{"compound": "Cd3Mg2S4Te", "space_group": "I-4m2, #119", "system": "Ga atom occupying a Cd lattice site (Ga_Cd) (next to 4 S), 1 in 15", "method": "DFT (PBEsol)", "remark": "doubtful", "net spin magnetic moment per cell [Bohr magnetons]": 0.250, "largest atomic spin magnetic moment [Bohr magnetons]": 0.045}
{"compound": "AlPd6Mo", "space_group": "P4/mmm, #123", "system": "Pb atom occupying a Mo lattice site (Pb_Mo), 1 in 4", "method": "rMS-RPBEl", "density of electronic states g(E) within roughly 0.4 eV on either side of the Fermi level [states/eV per atom]": 0.562, "near-E_F spin polarization [%]": 21.01, "net spin magnetic moment per cell [Bohr magnetons]": 2.25, "largest atomic spin magnetic moment [Bohr magnetons]": 0.808}
{"compound": "wurtzite AlAs", "space_group": "P63mc", "method": "r2SCAN+rVV10", "volume per atom [A^3/atom]": 22.7, "experimental value": "AlAs (F-43m): volume = 22.67 Å³/atom (diffraction)"}
{"compound": "Sn3O4", "space_group": "P2_1/c, #14", "method": "HSEsol", "calculated min. direct gap [eV]": 2.798}
{"compound": "In4AgRh5 (101)", "space_group": "P4/mmm, #123", "system": "12.5 Å film", "method": "SG4", "work function φ [eV]": 3.87}
{"compound": "Pt3Zr2Se10", "space_group": "P-3m1, #164", "system": "Sb atom occupying a Se lattice site (Sb_Se) (site 4 of 5), 1 in 30", "method": "GFN1-xTB (tight binding)", "remark": "doubtful: it relaxed to a cell whose proportions differ from the given one's by over 8%", "density of electronic states g(E) within roughly 0.4 eV on either side of the Fermi level [states/eV per atom]": 0.773}
{"compound": "Al6CuNi4Rh", "space_group": "Amm2, #38", "system": "neutral antisite Cu on the Ni sublattice (Cu_Ni) (site 2 of 4), 24-atom cell, from the pure elements", "method": "r2SCAN meta-GGA", "defect formation enthalpy ΔH_f [eV]": 0.84}
{"compound": "Bi2RbCsS4 (100)", "space_group": "C2, #5", "system": "19.6 Å film", "method": "HSE06 hybrid DFT", "E_vac − E_CBM [eV]": 2.70}
{"compound": "Pb8SSe6Te", "space_group": "Cmmm, #65", "system": "neutral antisite Te on the Pb sublattice (Te_Pb) (next to 6 Se), 32-atom cell", "method": "HSE06 hybrid DFT", "calculated E_LUMO − E_HOMO [eV]": 0.000}
{"compound": "Bi2CuTi4", "space_group": "C2/c, #15", "system": "neutral antisite Ti on the Bi sublattice (Ti_Bi), 28-atom cell, from the pure elements", "method": "PET-OMAD-S (machine-learned potential)", "defect formation enthalpy ΔH_f [eV]": 1.53}
{"compound": "T′-La2CuO4", "space_group": "I4/mmm", "system": "Na substituting for La, 1 in 10", "method": "HSE12", "density of electronic states g(E) within roughly 0.4 eV on either side of the Fermi level [states/eV per atom]": 0.257}
{"compound": "ScAlN2", "space_group": "P-4m2", "method": "r2SCAN+rVV10", "volume per atom [A^3/atom]": 12.3}
{"compound": "CuAu2Sc3 (110)", "space_group": "P4/mmm, #123", "system": "4.7 Å film", "method": "HSE06 hybrid DFT", "calculated electronic band gap [eV]": 0.00}
{"compound": "AlWTi2 (110)", "space_group": "P4/mmm, #123", "system": "9.1 Å film", "method": "optB88-vdW", "density of electronic states g(E) within roughly 0.2 eV on either side of the Fermi level [states/eV per atom]": 1.003}
{"compound": "CrW2 (001)", "space_group": "Cmcm, #63", "system": "8.7 Å film", "method": "r2SCAN meta-GGA", "average distance from each atom to its closest neighbor [angstrom]": 2.590, "geometric slab thickness excluding atomic radii [angstrom]": 6.544, "shortest interatomic contact [angstrom]": 2.530}
{"compound": "MnMg3N3", "space_group": "Cmcm, #63", "system": "neutral Mg-site vacancy (V_Mg) (5-fold site), 28-atom cell", "method": "HSE06 hybrid DFT", "calculated E_LUMO − E_HOMO [eV]": 0.934, "net spin magnetic moment per cell [Bohr magnetons]": 2, "largest atomic spin magnetic moment [Bohr magnetons]": 2.000}
{"compound": "Nb2O5", "space_group": "C2/m, #12", "method": "HSE06 hybrid DFT", "calculated max. energy gap near E_F [eV]": 4.029, "calculated E_LUMO − E_HOMO [eV]": 4.029, "experimental value": "Nb2O5 (phase not stated): band gap = 3.4 eV (n-type)"}
{"compound": "Sn2Pb3S2Te3", "space_group": "Cm, #8", "method": "HSE06 hybrid DFT", "calculated electronic band gap [eV]": 0.36}
{"compound": "CdZn2Se3", "space_group": "P21/m", "system": "sheet, 2 layers", "method": "HSE06+D3", "ionization potential (IP) [eV]": 6.54}
{"compound": "FeNi2", "space_group": "P-62m", "method": "HSE06 hybrid DFT", "remark": "doubtful: the cells may be in different spin or electronic states, so their differences needn't come from the stated change", "density of electronic states g(E) within roughly 0.2 eV on either side of the Fermi level [states/eV per atom]": 0.324, "near-E_F spin polarization [%]": -27.04, "largest atomic spin magnetic moment [Bohr magnetons]": 3.227}
{"compound": "Cu2LiCsBr4", "space_group": "I222, #23", "method": "r2SCAN meta-GGA", "hole conductivity effective mass (directional harmonic mean) [mₑ]": 1.749}
{"compound": "Sc3InO6", "space_group": "R-3", "method": "HSE06 hybrid DFT", "calculated max. energy gap near E_F [eV]": 6.057, "calculated E_LUMO − E_HOMO [eV]": 6.057}
{"compound": "FeIr4Co3", "space_group": "C2/m", "method": "DFT-LDA", "density of electronic states g(E) within roughly 0.4 eV on either side of the Fermi level [states/eV per atom]": 1.476, "near-E_F spin polarization [%]": 0.81, "largest atomic spin magnetic moment [Bohr magnetons]": 2.370}
{"compound": "KCsSeF6", "space_group": "P312, #149", "system": "neutral K interstitial (K_i), 27-atom cell", "method": "r2SCAN meta-GGA", "largest displacement magnitude among host-lattice atoms [angstrom]": 0.500}
{"compound": "Co6FeMn5", "space_group": "Cmmm, #65", "method": "PET-OMat-S (machine-learned potential)", "min. optical phonon freq. at Γ (imag. as negative) [1/cm]": 145.3}
{"compound": "Sc2Pd2Ga", "space_group": "Immm", "method": "BEEF-vdW", "remark": "doubtful: it includes the strain energy of another functional's geometry", "enthalpy of formation [eV per atom]": -0.75}
{"compound": "InPt2Ca2 (100)", "space_group": "C2/c, #15", "system": "4.8 Å film", "method": "DFT (PBEsol)", "work function φ [eV]": 3.05}
{"compound": "Ni2LaMgP2 (11-20)", "space_group": "P-3m1, #164", "system": "5.9 Å film", "method": "r2SCAN meta-GGA", "average distance from each atom to its closest neighbor [angstrom]": 2.430, "geometric slab thickness excluding atomic radii [angstrom]": 4.643, "shortest interatomic contact [angstrom]": 2.251}
{"compound": "WV2Si6 (001)", "space_group": "C222, #21", "system": "6.4 Å film", "method": "optB86b-vdW", "density of electronic states g(E) within roughly 0.2 eV on either side of the Fermi level [states/eV per atom]": 0.984}
{"compound": "V2FePt6", "space_group": "P-62m", "system": "(10-10) surface, 19.1 Å film", "method": "SevenNet-0 (machine-learned potential)", "remark": "not the ground state", "specific surface energy [J/m^2]": 1.52}
{"compound": "double perovskite Sr2AlTaO6", "space_group": "Fm-3m", "system": "Se substituting for Ta, 1 in 4", "method": "r2SCAN meta-GGA", "ΔE_sub [eV]": 10.68}
{"compound": "Pb2SnS2Te", "space_group": "P3m1", "system": "neutral Te-on-Pb antisite (site 2 of 4), 36-atom cell", "method": "HSE12s", "calculated max. energy gap near E_F [eV]": 0.581, "calculated E_LUMO − E_HOMO [eV]": 0.581}